With revTPSS, we obtain for orthorhombic ordered Hf₀.₂₅Zr₀.₇₅O₂ (Pmm2, #25) a calculated minimum vertical band gap of 4.334 eV.
With PBE0@PBE, we obtain for monoclinic Ge₂SiN₄ (P2₁/m, #11) ((010) biaxial strain, ε = -2.4%) a calculated minimum vertical band gap of 5.265 eV.
Calculations on a 2D form of SnPbCl₄ (uniaxial Δa/a0 = +2%, with a the shortest lattice vector) with DFT-PBE yield a calculated minimum vertical band gap of 2.946 eV.
Calculations on tetragonal ordered Ba₀.₅Sr₀.₅TiO₃ (P4/mmm, #123) (+2.4% [100] uniaxial strain) with GW (G₀W₀@PBE) yield a calculated minimum vertical band gap of 3.168 eV. In experiments on Ba0.5Sr0.5TiO3 (alloy, Pm-3m), the smallest direct gap is 3.96 eV (film, optical transmittance).
With GW (G₀W₀@PBE), we obtain for WMoS3Se (P3m1) a calculated minimum vertical band gap of 2.078 eV.
With HSE06@PBE, we obtain for cinnabar (mercuric sulfide) (P3₂21, #154) (-2.25% equibiaxial strain in (101̄0), other strain components zero) a calculated minimum vertical band gap of 1.792 eV. Experiment gives unstrained HgS (hexagonal, P3121) a band gap of 2.0 eV (300 K).
With PBEsol0, we obtain for LuScAl2O6 (I-42m) a calculated minimum vertical band gap of 5.479 eV.
Calculations on a 2D form of MoSSe with HSEsol yield a calculated minimum vertical band gap of 2.244 eV.
With SCAN, we obtain for Cd3ZnS2Se2 (P3m1) a calculated minimum vertical band gap of 1.097 eV.
With HSE06@PBE, we obtain for Li2NbBiO6 (R-3) (+2.4% biaxial strain in the (0001) plane) a calculated minimum vertical band gap of 3.126 eV.
Calculations on cubic perovskite lead hafnium oxide with DFT-PBEsol yield a calculated minimum vertical band gap of 2.372 eV. When PbHfO3 (perovskite, Pbam) is measured, the band gap is 3.4 eV (optical measurement).
Calculations on trigonal ordered Na₀.₅Li₀.₅BaPdH₃ (P3̄m1, #164) with DFT-PBEsol yield a calculated minimum vertical band gap of 1.711 eV.
Calculations on CuGaCl4 (Cmmm) (at 4 GPa) with MS2 yield a calculated minimum vertical band gap of 0.538 eV.
Calculations on cubic SrF2 (Fm-3m) with HSE06@PBE yield a calculated minimum vertical band gap of 8.897 eV.
With r²SCAN+D3(BJ), we obtain for trigonal Zr₂HfS₃Se₃ (P3m1, #156) (-1.5% [112̄0] uniaxial strain) a calculated minimum vertical band gap of 1.402 eV.
With GW (G₀W₀@PBE), we obtain for trigonal InGa₂P₃ (P3m1, #156) (-2.25% equibiaxial strain in (0001), other strain components zero) a calculated minimum vertical band gap of 1.899 eV.
Calculations on tetragonal trilithium arsenide (Li₃As) (I4/mmm, #139) (fixed Li₃Sb cell) with DFT-PBEsol yield a calculated minimum vertical band gap of 1.273 eV.
With LAK, we obtain for tetragonal ordered Hf₀.₅Zr₀.₅GeO₄ (I4̄, #82) ((001) biaxial strain, ε = +1%) a calculated minimum vertical band gap of 4.698 eV.
With PBE+D3, we obtain for rhombohedral ordered InAl₀.₅Ga₀.₅O₃ (R3, #146) ((0001) biaxial strain, ε = +2.4%) a calculated minimum vertical band gap of 2.029 eV.
Calculations on hexagonal La2O3 (P-3m1) with PBE+SOC yield a calculated minimum vertical band gap of 3.932 eV. Experiment gives La2O3 (C-form, Ia-3) an optical gap of 5.6 eV (film, onset of strong absorption, UV absorption edge).
Calculations on tetragonal ordered Cd₀.₅Hg₀.₅S (P4̄m2, #115) with B3LYP yield a calculated minimum vertical band gap of 1.431 eV.
Calculations on tetragonal ordered BaZr₀.₅Ti₀.₅O₃ (P4/mmm, #123) with DFT-r2SCAN yield a calculated minimum vertical band gap of 2.399 eV.
With GW (G₀W₀@PBE), we obtain for w-BN (P63mc) (-3% biaxial strain in the (10-10) plane, other dimensions held) a calculated minimum vertical band gap of 10.09 eV. Experiment gives BN (hexagonal (layered), P63/mmc) a smallest direct gap of 6.42 eV (film, 300 K, photocurrent excitation spectroscopy).
Calculations on LiAg3O2 (Ibam) with DFT-PBEsol yield a calculated minimum vertical band gap of 0.820 eV.